{"compound": "GaPt", "space_group": "#194", "method": "r2SCAN", "total magnetic moment per atom [μ_B/atom]": 0.00}
{"compound": "paramelaconite (Cu4O3)", "method": "r2SCAN", "max. atomic moment [μB]": 0.57, "μ_0M_s [T]": 0.00, "energy advantage of parallel spin alignment over the best alternative arrangement [meV per magnetic atom]": -30, "experimental value": "ordered moment = 0.46 μB (for Cu, on Cu²⁺, the only magnetic site, by neutron diffraction, on a natural single crystal)"}
{"compound": "K2NiI6", "space_group": "P4/mnc", "method": "r²SCAN+rVV10", "total magnetic moment per atom [μ_B/atom]": 0.00}
{"compound": "SnSr2", "space_group": "#62", "method": "PBE", "total magnetic moment per atom [μ_B/atom]": 0.00}